Simulation summary

- CuCd₂AlS₄ (copper cadmium aluminum sulfide) (I4̄): DFT-HSE06 elastic tensor component C44 36.18 GPa, ν (Hill average) 0.363, v_L (polycrystal) 5.285 km s⁻¹, isotropic aggregate V_S 2.450 km s⁻¹, θ_D^el 294.1 K
- In₃GaN₄ (indium gallium nitride) (I4̄2m): DFT-r2SCAN elastic tensor component C44 98.38 GPa, ν (Hill average) 0.309, empirical Vickers hardness estimate 9.935 GPa, v_L (polycrystal) 5.950 km s⁻¹, isotropic aggregate V_S 3.125 km s⁻¹, θ_D^el 426.8 K
- Pt₄Pd₃Sb (platinum palladium antimonide) (I4/mmm): PET-OMat-S (machine-learned potential) elastic tensor component C44 51.29 GPa, ν (Hill average) 0.418, v_L (polycrystal) 3.792 km s⁻¹, isotropic aggregate V_S 1.424 km s⁻¹, θ_D^el 190.6 K
- V-Rh compound V₄Rh₅ (I4/mmm): PET-OMat-S (machine-learned potential) (remark: doubtful: the cell is unstable against strain in DFT) elastic tensor component C44 138.4 GPa, ν (Hill average) 0.347
- NaAlSe₂ (sodium aluminum selenide) (I4̄2d): PET-OMat-S (machine-learned potential) elastic tensor component C44 17.15 GPa, ν (Hill average) 0.341, v_L (polycrystal) 3.668 km s⁻¹, isotropic aggregate V_S 1.804 km s⁻¹, θ_D^el 200.6 K
- Y-Ni-Al compound YNi₂Al₂ (I4/mmm): PET-OMat-S (machine-learned potential) elastic tensor component C44 33.26 GPa, ν (Hill average) 0.371, v_L (polycrystal) 5.226 km s⁻¹, isotropic aggregate V_S 2.364 km s⁻¹, θ_D^el 312.1 K
- Ti₃TaNb₃C₇ (titanium tantalum niobium carbide) (R3m): PET-OMat-S (machine-learned potential) elastic tensor component C44 189.8 GPa, ν (Hill average) 0.241
- Sc₈C₄N (R3̄m): DFT-PBEsol elastic tensor component C44 55.13 GPa, ν (Hill average) 0.239
- Sr-Cu-Bi compound SrCuBi (P4/nmm): PET-OMat-S (machine-learned potential) elastic tensor component C44 19.92 GPa, ν (Hill average) 0.267
- Ba₂SeH₂ (P3̄m1): PET-OMat-S (machine-learned potential) elastic tensor component C44 20.20 GPa, ν (Hill average) 0.259, v_L (polycrystal) 3.586 km s⁻¹, isotropic aggregate V_S 2.045 km s⁻¹, θ_D^el 223.3 K
- AlIn₂As₂Sb (I4̄m2): DFT-PBEsol elastic tensor component C44 33.11 GPa, ν (Hill average) 0.294, empirical Vickers hardness estimate 3.943 GPa, v_L (polycrystal) 4.156 km s⁻¹, isotropic aggregate V_S 2.244 km s⁻¹, θ_D^el 245.0 K
- Fe-Co compound Fe₇Co₂ (P3̄m1): PET-OMat-S (machine-learned potential) elastic tensor component C44 80.07 GPa, ν (Hill average) 0.279, v_L (polycrystal) 5.969 km s⁻¹, isotropic aggregate V_S 3.307 km s⁻¹, θ_D^el 485.9 K
- La-Y-Al compound LaY₅Al₄ (P4/mmm): MACE-MPA-0 (machine-learned potential) elastic tensor component C44 50.36 GPa, ν (Hill average) 0.248, v_L (polycrystal) 4.751 km s⁻¹, isotropic aggregate V_S 2.752 km s⁻¹, θ_D^el 306.5 K
- chalcopyrite cadmium germanium arsenide (I4̄2d): PET-MAD-S 1.6 (machine-learned potential) elastic tensor component C44 38.86 GPa, ν (Hill average) 0.292, v_L (polycrystal) 4.286 km s⁻¹, isotropic aggregate V_S 2.322 km s⁻¹, θ_D^el 262.9 K [experiment: C44 42.1 GPa (tetragonal, single crystal, 298 K), Poisson's ratio 0.32, longitudinal speed of sound 3.78 km/s, Debye temperature 241 K (calorimetric, specific heat)]
- Y2RhAl4Ge2 (I4/mmm): SevenNet-0 (machine-learned potential) elastic tensor component C44 15.85 GPa, ν (Hill average) 0.388, v_L (polycrystal) 4.795 km s⁻¹, isotropic aggregate V_S 2.051 km s⁻¹, θ_D^el 256.9 K
- Nb-Fe-Ga compound NbFe₃Ga₂ (P3̄m1): MACE-MPA-0 (machine-learned potential) elastic tensor component C44 44.80 GPa, ν (Hill average) 0.335, v_L (polycrystal) 5.504 km s⁻¹, isotropic aggregate V_S 2.742 km s⁻¹, θ_D^el 388.9 K